{"compound": "monoclinic Ca2P2O7", "space_group": "#12", "method": "optB88-vdW+U", "V/N [A^3/atom]": 13.1, "experiment": "Ca2P2O7 (P41): volume 12.27 Å³/atom (diffraction)"}